Formula, Space group, System, Method, Cell volume per atom [Å³ per atom], measured
Fe2O3, "R-3c, No. 167", (10-10) plane strained biaxially by +1.5%, MACE-MPA-0 (machine-learned potential), 11.1, "unstrained Fe2O3 (C2/c): volume = 10.07 Å³/atom (293 K, diffraction)"